[PBEsol] wakefieldite (YVO₄): bulk modulus = 138 GPa [lab value: bulk modulus 130 GPa (powder, high-pressure X-ray diffraction in nitrogen)]
[MACE-MPA-0 (machine-learned potential)] NaAg₂ [No. 227], biaxial ε∥ = +1%, (001) plane: energy relative to the unstrained cell = 0.771 meV/atom, mean in-plane stress, positive in tension = 0.553 GPa
[PBEsol] RuIrPtCu [No. 156]: resistivity at 300 K = 14.4 μΩ cm
[PBEsol] CsCl-type YZn, biaxial ε∥ = -1%, (001) plane: resistivity times mean free path, ρλ (in the basal plane) = 11.57 10⁻¹⁶ Ω m², resistivity times mean free path, ρλ (along c) = 9.287 10⁻¹⁶ Ω m², energy relative to the unstrained cell = 1.389 meV/atom, mean in-plane stress, positive in tension = -0.964 GPa